First-principles data

Calculations on a sheet of B2NSb with HSE06 yield a calculated band gap of 0.90 eV.
With LDA, we obtain for monoclinic Fe5Si (space group C2/m) (ferromagnetic configuration) a calculated band gap of 0.00 eV.
Measurements on unstrained Al4SiO8 (mullite, Pbam) find a band gap of 7.7 eV (single crystal, electron energy loss). Calculations on monoclinic Al4SiO8 (space group C2/m) (-2.4% (001) biaxial strain) with HSE06 yield a calculated band gap of 7.03 eV.
Calculations on orthorhombic ZnAu2GeS4 (space group Pmn2_1) with HSE06 yield a calculated band gap of 1.99 eV.
With HSE06+D3, we obtain for monoclinic C2N4O4S3 (space group C2/c) (-1% (001) biaxial strain) a calculated band gap of 2.77 eV.
Calculations on Pb3Be2S5 (space group I4/mmm) with HISS+SOC yield a calculated band gap of 0.54 eV.
Calculations on monoclinic YMg5 (space group C2/m) with LAK yield a calculated band gap of 0.00 eV.
With r2SCAN, we obtain for trigonal W4Nb2C3N3 (space group P3m1) a calculated band gap of 0.00 eV.
Calculations on tetragonal Al2LiAgTe4 (space group I-4) with PBEsol yield a calculated band gap of 1.79 eV.
With PBEsol, we obtain for cubic PbCo2Fe (space group Fm-3m) (at the lattice parameters of FeCo2Ga) a calculated band gap of 0.00 eV.
With r2SCAN, we obtain for tetragonal CoCuCsS2 (space group I-4m2) a calculated band gap of 0.00 eV.
Calculations on rhombohedral CaRb2Se2O8 (space group R-3m) with HSE06 yield a calculated band gap of 6.01 eV.
Calculations on triclinic C6H4F4Cl2N2 (space group P-1) with mTASK yield a calculated band gap of 4.35 eV.
With B3LYP, we obtain for monoclinic Cd2BaRb2Se4 (space group C2/m) a calculated band gap of 2.49 eV.
With r2SCAN+SOC, we obtain for orthorhombic B3AlAs4 (space group Amm2) a calculated band gap of 0.71 eV.
With PBEsol+DMFT, we obtain for orthorhombic CoTiSi (space group Pnma) (uniaxial strain ε = -2% along [100]) a calculated band gap of 0.00 eV.
As measured, TaSe2 (R3m) at ambient pressure has a band gap of 0 eV (a metal, no gap). Calculations on 3R-tantalum diselenide (space group R3m) (at a pressure of 8 GPa) with SCAN yield a calculated band gap of 0.00 eV.
With HSE06, we obtain for TiNi3Au2 (space group Cmmm) a calculated band gap of 0.00 eV.
In the lab, unstrained ZnS (β (cubic)) shows a band gap of 3.6 eV (direct). Calculations on 15R-zinc sulfide (space group R3m) (+1.5% uniaxial deformation along [0001], cell otherwise fixed) with HSE06 yield a calculated band gap of 3.25 eV.
With WC, we obtain for rhombohedral Cu3Ir2Mo3 (space group R32) a calculated band gap of 0.00 eV.
With r2SCAN, we obtain for orthorhombic Cu3FeHf4 (space group Pmmm) a calculated band gap of 0.00 eV.
Calculations on triclinic C18H4Br4N4S4 (space group P-1) with SCAN0 yield a calculated band gap of 2.89 eV.
Measurements on NbCuO3 (C2/m) find a band gap of 1.89 eV (powder, diffuse reflectance). Calculations on rhombohedral NbCuO3 (space group R-3) with LDA yield a calculated band gap of 1.19 eV.
Calculations on CsY2TlTe4 (space group P-6m2) with HSE06 yield a calculated band gap of 1.71 eV.
With HSE06, we obtain for monoclinic SnPdCu4 (space group C2) a calculated band gap of 0.00 eV.
With r2SCAN, we obtain for HgGeSe (space group Pmn21) (+3.6% biaxial strain in the (001) plane) (remark: doubtful: it relaxed to a cell whose proportions differ from the given one's by over 8%) a calculated band gap of 0.78 eV.
Experiment gives BaTi2O5 (C2) an optical gap of 3.4 eV (roughly, at an unstated temperature, from the optical absorption edge, on a single crystal). With mBEEF, we obtain for orthorhombic barium dititanate (space group Pnma) (+1.5% (100) biaxial strain) a calculated band gap of 3.23 eV.
Calculations on cubic CoRuMoNb (space group F-43m) (uniaxial strain ε = +1.2% along [111]) with PBEsol yield a calculated band gap of 0.00 eV.
With HSE06, we obtain for rhombohedral VGaNi3Se8 (space group R3m) a calculated band gap of 0.00 eV.
With r2SCAN, we obtain for monoclinic Sn6S5 (space group C2/m) (uniaxial strain ε = -0.8% along [001]) a calculated band gap of 0.00 eV.
With PBEsol, we obtain for Lu2OS2 (space group P21/c) a calculated band gap of 2.58 eV.
With HSE06, we obtain for monoclinic Au3I2ClBr6 (space group C2/m) a calculated band gap of 0.00 eV.